Calculated properties

ordered Ge0.875Si0.125 (Pmm2), (100) biaxial strain, ε = -1.5%; hybrid DFT (HSE06) (remark: doubtful: the step to a band edge, which was taken from another method's bands, may not hold here); calculated E_g 0.69 eV
In2GaPSb2 (I-4m2); DFT (r2SCAN) (remark: doubtful: the gap is so narrow that the bands may be crossed or inverted); calculated E_g 0.04 eV
CoNiO4, 2D slab, +2% uniaxial strain along the shortest lattice vector; DFT-PBE; calculated E_g 0.00 eV
KLi2BN2 (I4/mmm), (110) biaxial strain, ε = +1.5%; HSE06@PBE; calculated E_g 4.70 eV
LuBiAl2O6 (Fm-3m), cell parameters taken from LuYAl2O6; DFT-PBE; calculated E_g 2.56 eV
InGaAsP (Pmm2); DFT-PBEsol; calculated E_g 0.26 eV
lanthanum scandate (LaScO3) (P3m1); B3LYP; calculated E_g 5.37 eV [experiment: LaScO3 (Pnma): band gap 6.0 eV (onset of optical conductivity)]
Sr2Cu3InO7 (Pmmm); DFT-PBEsol; calculated E_g 0.00 eV
Ga3PAsSb (Cm); PBE+D3(BJ); calculated E_g 0.54 eV
HfPtS4 (P2/m); PBE0; calculated E_g 2.01 eV
ordered MoS0.5Se1.5 (P-3m1), (0001) biaxial strain, ε = -0.8%; HSE06@PBE; calculated E_g 0.89 eV
SnGeSe2, sheet, +4.8% biaxial strain in its plane; DFT-PBEsol; calculated E_g 1.42 eV
ordered In0.5Ga0.5Bi (P-4m2); r2SCAN+D3(BJ); calculated E_g 0.00 eV
CuCo4AlSe8 (F-43m), uniaxial strain ε = -1.5% along [111]; DFT-PBE (remark: doubtful: the k-points may have missed a band edge, or a crossing of bands); calculated E_g 0.19 eV
CuIn5O8 (F-43m); DFT-PBE; calculated E_g 0.00 eV
PbMg5S3Se3 (Cm), pressurized to 4 GPa; MS2; calculated E_g 2.28 eV
Ge3Si5 (Cm); GFN1-xTB (tight binding); calculated E_g 0.30 eV
BaFe2S3 (Cmcm), uniaxial strain ε = +1.5% along [100]; revPBE (remark: doubtful); calculated E_g 0.00 eV [experiment: unstrained BaFe2S3 (Cmcm): band gap 0.16 eV (Arrhenius fit of resistivity)]
brookite titania; GFN1-xTB (tight binding); calculated E_g 2.06 eV [experiment: band gap 3.2 eV (brookite, direct)]
In2Ga2P3As (Pm); GW (G0W0@PBE); calculated E_g 1.26 eV
Ti2VMoN4 (Cm), (010) biaxial strain, ε = +2.4%; DFT-PBE; calculated E_g 0.00 eV
AlGa2N3 (Fmm2); HSE06@PBE; calculated E_g 2.27 eV [experiment: AlGa2N3 (alloy, P63mc): band gap 4.09 eV (film, photoluminescence peak)]
CdZnSe2 (P-4m2); GW (G0W0@PBE); calculated E_g 1.39 eV [experiment: CdZnSe2 (alloy, F-43m): band gap 2.1 eV (experimental value quoted from Adachi's 2009 compilation)]
lead tetrafluoride (PbF4) (I4/mmm); GW (G0W0@PBE); calculated E_g 3.75 eV